r2SCAN predicts that TiTaWN₃ [Pm] has an electronic density of states near the Fermi level (within about 0.4 eV) of 0.178 states/eV per atom.

WC predicts that MoZr₂TiSi₈ [Amm2] (constrained to the HfZr₂TiSi₈ lattice) has an electronic density of states near the Fermi level (within about 0.4 eV) of 0.477 states/eV per atom.

SevenNet-0 (machine-learned potential) predicts that GeZr3O8 [R-3m] has a formation energy of -2.73 eV/atom.

PBEsol gives Sr2Y2CP2 [P-6m2] (+3% uniaxial strain along [1-100]) an electronic density of states near the Fermi level (within about 0.2 eV) of 0.183 states/eV per atom, an E_strain of 4.025 meV/atom and a uniaxial stress (tension positive) of 1.764 GPa.

MACE-MPA-0 (machine-learned potential) predicts that SrCN₂ (strontium carbodiimide) [R3̄m] (constrained to the CaCN₂ lattice) (remark: without LO-TO splitting) has an ω_max(Γ) of 2098 cm-1.

SevenNet-0 (machine-learned potential) gives NbSi₆C₇ [R3m] a bulk modulus K of 205 GPa.

HSE06 predicts that Ba2TiSnO6 [Fm-3m] has a calculated Eg (direct) of 4.605 eV.

LDA gives galena (PbS) [Fm-3m] an average volume per atom of 24.9 A^3/atom. When it is measured, the volume is 26.15 Å³/atom (diffraction).

PBE gives a two-dimensional crystal of TiZr₂S₆ an ionisation energy of 6.16 eV.

PBEsol predicts that AuCu₅Sn₆ [P3̄m1] (at 4 GPa) has an electronic density of states near the Fermi level (within about 0.4 eV) of 0.306 states/eV per atom.

PW91 gives RuCoNiAl [F4̄3m] (remark: doubtful) an electronic density of states near the Fermi level (within about 0.2 eV) of 0.988 states/eV per atom and a near-EF spin polarization of 13.33 %.

SevenNet-l3i5 (machine-learned potential) gives W₃MoCrN₅ [P3m1] (under uniaxial strain of -1% in the [0001] direction) an E_strain of 1.683 meV/atom and a uniaxial stress (tension positive) of -5.215 GPa.

LDA gives Au₂Ni₃In₂ [Cm] an average volume per atom of 15.6 A^3/atom.

PET-MAD-S 1.6 (machine-learned potential) gives Ba [Im-3m] a G_VRH of 6.53 GPa, a VRH Young's modulus of 15.68 GPa, a stiffness matrix element C11 of 14.10 GPa, a stiffness matrix element C12 of 6.02 GPa, a stiffness matrix element C44 of 9.02 GPa and a Poisson's ratio (Hill) of 0.200. In experiments on Ba (Im-3m), the shear modulus is 4.86 GPa (A2, 298 K), the Young's modulus is 13 GPa (bcc), the C11 is 12.6 GPa (single crystal), the C12 is 8 GPa (single crystal), the C44 is 9.5 GPa (single crystal) and the Poisson's ratio is 0.28 (bcc).

PBE gives Y₂InGaO₆ [R3] an average electron effective mass of 0.35 m_0.

r2SCAN predicts that Pt₂Ir₂SiGe₃ [Pm] has an average volume per atom of 15.7 A^3/atom.